Simulation summary

BaMg2FeH8 (P-3m1), (10-10) face, 11.7 Å slab / HISS / calculated smallest direct gap 4.518 eV
Ga2SeS (R3m), sheet, 1 layer / HSE06@PBE / calculated smallest direct gap 3.282 eV
Sc4N2Se3 (C2/m), (010) surface, 7.3 Å film / HSEsol / calculated smallest direct gap 2.412 eV
BaSr3S4 (P4/mmm), (110) face, 6.1 Å slab / DFT-HSE06 / calculated smallest direct gap 3.510 eV
SrPS4 (P-1), (010) surface, 12.7 Å film / HSE12 / calculated smallest direct gap 3.834 eV
CdZn3S4 (Pmn21), (100) face, 9.6 Å slab / DFT-PBEsol / calculated smallest direct gap 2.207 eV; vs observed: Cd0.25Zn0.75S (alloy, P63mc): band gap = 3.2 eV (film, optical absorption)
SnGeO4 (Pmmm), (001) face, 9.8 Å slab / DFT-HSE06 / calculated smallest direct gap 2.666 eV
Cd3ZnS3Se (Cm), (010) surface, 4.1 Å film / HLE16 / calculated smallest direct gap 3.515 eV